When the sodium barium tantalum oxide NaBa4Ta3O12 (#229) is calculated with PBEsol, the Hill-averaged shear modulus G_H is 85.47 GPa, the aggregate Young's modulus Y (VRH) is 212.2 GPa, the c11 is 268.1 GPa, the c12 is 71.26 GPa, the c44 is 77.78 GPa and the polycrystalline Poisson's ratio ν (Hill average) is 0.242.
We ran HSE06 on Al3In3P5Sb (#8) and found that its calculated largest eigenvalue gap in the neighborhood of the Fermi level is 1.516 eV and its calculated energy of the lowest unoccupied state relative to the highest occupied state is 1.516 eV.
We ran r2SCAN-L on As3GaIn5P3 (#6) and found that its calculated largest eigenvalue gap in the neighborhood of the Fermi level is 0.285 eV and its calculated energy of the lowest unoccupied state relative to the highest occupied state is 0.285 eV.
When a 2D sheet of rhombohedral As2Te3 (2-layer) is calculated with HSE06+D3, the calculated E_g is 0.7 eV. Experimentally, bulk As2Te3 (C2/m) has a band gap of 1.0 eV (298 K).
When VSe2 (R3m) is calculated with HISS, the calculated E_g is 0.6 eV.
When the Mg-La-Zn-In compound MgLaZn2In (#119) is calculated with HSE06, the calculated E_g is 0.0 eV.
We ran PBEsol on the Cu-Au-In compound Cu7AuIn (#44) and found that its mean interatomic distance between copper and its 12 nearest neighbouring atoms is 2.635 angstrom.
When a vanadium atom occupying a W lattice site in tungsten oxide WO3 (#57) (site fraction 1/8) is calculated with r2SCAN, the lattice parameter a is 3.925 angstrom, the lattice parameter b is 7.587 angstrom, the c lattice constant is 7.435 angstrom, the average distance from the dopant site to its 6 nearest neighbors is 1.908 angstrom and the per-atom volume change ΔV/V_0 is -0.835 %.
When a (11-20)-oriented surface of ordered AlP0.75As0.25 (#156) (t_film = 9.7 Å) is calculated with LDA, the EA is 4.1 eV.
When the Mo-Rh-Zn compound MoRh3Zn2 (#123) is calculated with PET-OMat-S (machine-learned potential), the formation enthalpy is -0.3 eV atom⁻¹.
When a (010)-oriented surface of cadmium mercury sulfide CdHg2S3 (#9) (t_film = 18.6 Å) is calculated with HSE06, the EA is 4.8 eV.
We ran PBEsol on the (0001) surface of TaZn3 (P63/mmc) (11.1 Å film) and found that its near-Fermi-level density of states (DOS, window half-width ≈ 0.2 eV) is 0.648 states/eV per atom.
We ran HSE06 on a Co atom occupying a Ni lattice site (next to 9 Ni and 3 Sn) in Ni-Sn compound Ni5Sn (#155) (site fraction 1/20) (remark: doubtful: it includes the strain energy of another functional's geometry) and found that its substitution energy is -1.2 eV.
We ran PBEsol on a P atom occupying a N lattice site in LaNRh2Si2 (#139) (site fraction 1/5) and found that its near-Fermi-level density of states (DOS, window half-width ≈ 0.4 eV) is 0.399 states/eV per atom.
When the Mn-Bi compound Mn2Bi3 (#167) is calculated with MACE-MPA-0 (machine-learned potential), the formation enthalpy is 0.2 eV atom⁻¹.
When Mo substituting for Nb in TiNbWAl9 (Cm) (1 in 5) is calculated with r2SCAN, the lattice parameter a is 9.254 angstrom, the lattice parameter b is 3.803 angstrom, the c lattice constant is 11.38 angstrom, the average distance from the dopant site to its 12 nearest neighbors is 2.792 angstrom and the per-atom volume change ΔV/V_0 is -0.413 %.
When a neutral Te interstitial in Y6RhTe2 (P31m) (27-atom cell) is calculated with PBEsol, the near-Fermi-level density of states (DOS, window half-width ≈ 0.4 eV) is 0.810 states/eV per atom.
When Bi2Po2Se (#12) is calculated with r2SCAN+D3(BJ), the average volume per atom is 34 Å³ per atom.
We ran GAM on a neutral Sc vacancy (14-fold site) in Sc3Pd4Ag (R-3m) (32-atom cell, from the pure elements) (remark: doubtful: it includes the strain energy of another functional's geometry) and found that its defect formation energy is 2.2 eV.
We ran WC on a Ta atom occupying an Y lattice site in B2C2Y (#140) (site fraction 1/8) (remark: doubtful: it includes the strain energy of another functional's geometry) and found that its substitution energy is 3.6 eV.
We ran vdW-DF on the (11-20) surface of CaIn2 (P63/mmc) (9.7 Å film) (remark: doubtful: it includes the strain energy of another functional's geometry) and found that its surface formation energy is 0.7 J/m^2.
We ran HSE06 on a S atom occupying a P lattice site in AsGePZn (#9) (site fraction 1/8) and found that its calculated largest eigenvalue gap in the neighborhood of the Fermi level is 1.185 eV and its calculated energy of the lowest unoccupied state relative to the highest occupied state is 0.000 eV.
When a neutral Al-on-Pt antisite in Ba2Pt6AlP (R-3m) (30-atom cell, from the pure elements) is calculated with HSE06 (remark: doubtful: it includes the strain energy of another functional's geometry), the defect formation energy is 0.4 eV.
We ran HSE06 on neutral interstitial Ca in Ba-Ca compound Ba5Ca (#123) (24 atoms per supercell) and found that its near-Fermi-level density of states (DOS, window half-width ≈ 0.4 eV) is 1.211 states/eV per atom.
We ran r2SCAN+D3(BJ) on a 2D sheet of tetragonal BiBrO (#129) (thickness 1 layer) and found that its energy of cleavage is 0.3 J/m^2.
When a neutral vacancy on the Al sublattice (next to 4 Ag, 6 Al and 2 Cu) in Ag-Cu-Al compound Ag3Cu2Al5 (#8) (30 atoms per supercell) is calculated with r2SCAN+SOC, the near-Fermi-level density of states (DOS, window half-width ≈ 0.4 eV) is 0.228 states/eV per atom.
We ran optB86b-vdW on a Rh atom occupying a Cu lattice site in 2H-AlCuO2 (x_Rh = 25%) (remark: doubtful) and found that its net magnetic moment of the simulation cell (spin only) is 0.191 Bohr magnetons and its highest spin moment of any atom is 0.171 Bohr magnetons.
When a (11-20)-oriented surface of lead tantalum ruthenium oxide Pb2TaRuO6 (#148) (t_film = 5.6 Å) is calculated with r2SCAN, the highest spin moment of any atom is 0.554 Bohr magnetons.
We ran HISS+SOC on neutral interstitial Nb in sodium barium niobium oxide NaBaNb2O6 (#65) (30 atoms per supercell) and found that its near-Fermi-level density of states (DOS, window half-width ≈ 0.4 eV) is 0.202 states/eV per atom.
We ran PBEsol on CuTa2O6 (Imm2) and found that its magnetization M is 0.1 Bohr magnetons per atom.
When rock-salt HgS (Fm-3m) is calculated with MACE-MPA-0 (machine-learned potential), the average volume per atom is 22 Å³ per atom. As measured, HgS (F-43m) has a volume of 25.05 Å³/atom (diffraction).
We ran PET-OMat-S (machine-learned potential) on HfAuAl (P-6m2) and found that its c44 is 62.43 GPa, its polycrystalline Poisson's ratio ν (Hill average) is 0.281, its longitudinal sound speed in the polycrystalline material is 4.188 km/s, its transverse wave speed c_T in a polycrystalline solid is 2.310 km/s and its θ_D^el is 291.3 K.